DFT results

Ni6BSi2 (P-62m, no. 189) by rVV10 -> Fermi-level density of states 0.471 states/eV per atom
wurtzite CdSe (P63mc) by r2SCAN (remark: without LO-TO splitting) -> ω_max(Γ) 184 cm^-1
HfPtS2Te2 (Pm), -2% biaxial strain in the (001) plane by rev-vdW-DF2 -> density of states within about 0.2 eV of the Fermi energy 0.237 states/eV per atom, E_strained − E_unstrained 5.661 meV per atom, average in-plane normal stress (+ tensile, − compressive) -1.851 GPa
HfTiO4 (hafnium titanate) (Pc, no. 7) by LDA -> formation energy -3.70 eV/atom; vs lab value: HfTiO4 (orthorhombic alpha-PbO2 type, disordered, Pbcn): formation enthalpy = -2034 kJ/mol, or -3.513 eV/atom (powder, 298 K, oxide-melt solution calorimetry with tabulated oxide enthalpies)
Mg4CdZnAs4 (Pm), -1.5% biaxial strain in the (100) plane by HSE06@PBE -> calculated smallest valence-to-conduction band gap at the same k-point 1.039 eV
BP (P-6m2), +2% biaxial strain in the (0001) plane by LDA -> E_strained − E_unstrained 19.83 meV per atom, average in-plane normal stress (+ tensile, − compressive) 9.941 GPa
Pb2ZrTiO6 (P4mm) by MACE-MPA-0 (machine-learned potential) (remark: doubtful: it relaxed to a cell whose proportions differ from the given one's by over 8%) -> volume per atom 14.7 Å3/atom
Al2TeSe (R3m, no. 160), +1.5% shear strain between [11-20] and [0001] by PBE+D3(BJ) -> average nearest-neighbor distance 2.548 Å, minimum first-shell coordination distance d_min of Se 2.504 Å, distance from selenium to the furthest atom in its first coordination sphere 2.506 Å
Al3PdNiNd (P6_3/mmc, no. 194) by PBEsol (remark: doubtful) -> density of states within about 0.4 eV of the Fermi energy 1.710 states/eV per atom, spin polarization near the Fermi level 65.80 %
ZrHf2GeO8 (Cm, no. 8) by PBE0 -> calculated band gap E_g 6.11 eV
TiSSe (P3m1, no. 156), on the lattice of ZrSSe by HSE06 -> calculated band gap E_g 0.91 eV
H2CdO2 (P-3m1, no. 164), -1.5% uniaxial strain along [0001] by GW (G₀W₀@PBE) -> calculated smallest valence-to-conduction band gap at the same k-point 3.771 eV
Co9Fe (P-6m2, no. 187), at 3 GPa by PBE -> magnetic moment per atom 1.65 Bohr magnetons per atom
vacancy-ordered double perovskite caesium hafnium iodide by PBE -> calculated band gap E_g 2.21 eV
Mn2FeNbO6 (R3) by PW91 (remark: not the ground state) -> density of states within about 0.2 eV of the Fermi energy 0.409 states/eV per atom, spin polarization near the Fermi level -78.46 %, maximum local spin moment 3.946 μB
In2PSb (P3m1, no. 156), +1% biaxial strain in the (0001) plane, other dimensions held by PBE+D3 -> calculated band gap E_g 0.00 eV
Sb2WO6 (Aea2, no. 41), +1% biaxial strain in the (010) plane by r2SCAN (remark: doubtful) -> electron band mass 1.70 m_e
BAlP2 (P-4m2, no. 115) by MACE-MPA-0+D3(BJ) (machine-learned potential) -> B_0 84 GPa
LaGd3O4Cl4 (Amm2) by PBE+U -> lattice parameter along the a axis 4.013 Å, unit-cell edge length b 8.024 Å, c-axis lattice parameter 13.72 Å
wurtzite CdS (P63mc), +1% uniaxial strain along [11-20] by PBEsol -> lattice parameter along the a axis 4.125 Å, c-axis lattice parameter 6.704 Å, crystal density 4.821 g/cc, average nearest-neighbor distance 2.526 Å, minimum first-shell coordination distance d_min of S 2.526 Å, distance from sulfur to the furthest atom in its first coordination sphere 2.532 Å; vs lab value: unstrained CdS (P63mc): density = 4.9 g/cm³; unstrained CdS (hexagonal, P63mc): a = 4.136, c = 6.714 Å (300 K)
Nb2ZrHfSe8, two-dimensional crystal, on the lattice of HfZrTi2Se8 by LDA -> density of states within about 0.2 eV of the Fermi energy 0.445 states/eV per atom
Pb3SnTi2O9 (P4/mmm) by r2SCAN -> volume per atom 12.6 Å3/atom
Y2Si3As4O3 (P-42_1m, no. 113) by HSE06@PBE -> calculated band gap E_g 1.54 eV
SnTi3S8, two-dimensional crystal, on the lattice of Zr3SnS8 by r2SCAN -> valence band maximum below the vacuum level 6.89 eV
Li6PBi (P-6m2), -0.75% biaxial strain in the (0001) plane by PBE -> lattice parameter along the a axis 4.509 Å, c-axis lattice parameter 8.070 Å, crystal density 3.291 g/cc, average nearest-neighbor distance 2.558 Å, minimum first-shell coordination distance d_min of P 2.574 Å, distance from phosphorus to the furthest atom in its first coordination sphere 2.880 Å
ScInN2 (C2/m), -2.25% biaxial strain in the (001) plane by r2SCAN -> directionally averaged hole effective mass (harmonic mean) 0.538 m_e
SnAl2BaO6 (R32, no. 155), at 6 GPa by PBE -> lattice parameter along the a axis 5.350 Å, c-axis lattice parameter 13.36 Å, crystal density 6.108 g/cc, average nearest-neighbor distance 2.002 Å, minimum first-shell coordination distance d_min of Sn 2.070 Å, distance from tin to the furthest atom in its first coordination sphere 2.070 Å
InAlSb2 (P-4m2) by RPBE -> ΔE (vs. F-43m phase) -6.15 meV per atom
La3GeN3O2 (Fmm2, no. 42) by revTPSS -> calculated band gap E_g 1.91 eV
Ge3SSeTe (P3m1, no. 156) by PBEsol (remark: without LO-TO splitting) -> ω_max(Γ) 227 cm^-1
2H-silver aluminum oxide, +1% biaxial strain in the (0001) plane by CHGNet 0.3.0 (machine-learned potential) -> E_strained − E_unstrained 1.777 meV per atom, average in-plane normal stress (+ tensile, − compressive) 2.607 GPa
FeCsTe2 (C2/c, no. 15) by HSE06 -> magnetic moment per atom 0.00 Bohr magnetons per atom